## LiScO<sub>2</sub> (space group I-42d, #122)
DFT (PBEsol) results
static k value: 8.1

## GaNbO<sub>4</sub> (space group F-43m, #216), uniaxial [110] strain of +0.75%
N12 results
static k value: 4.4

## InGa<sub>6</sub>P<sub>7</sub> (space group R3m, #160), P = 4 GPa
DFT (PBEsol) results
remark: doubtful
static k value: 12.4

## β-NaFeO2-type MgSiN<sub>2</sub>, uniaxial [100] strain of -2.4%
DFT (PBEsol) results
static k value: 8.8
experiment: unstrained MgSiN2 (Pna21): static permittivity 9.5 (powder)

## KPtO<sub>6</sub>I (space group P312, #149), (11-20) biaxial strain, ε = -0.75%
DFT (PBEsol) results
static k value: 7.2

## Ba2CaCl6 (space group P-62m), on the lattice of Ba2SrCl6
r2SCAN meta-GGA results
static k value: 13.7

## Ra<sub>2</sub>YSbO<sub>6</sub> (space group Fm-3m, #225)
DFT (PBEsol) results
static k value: 20.7

## K3Sc2AlSb3H3 (space group R3), on the lattice of Rb3Sc2AlSb3H3
DFT (PBEsol) results
static k value: 12.2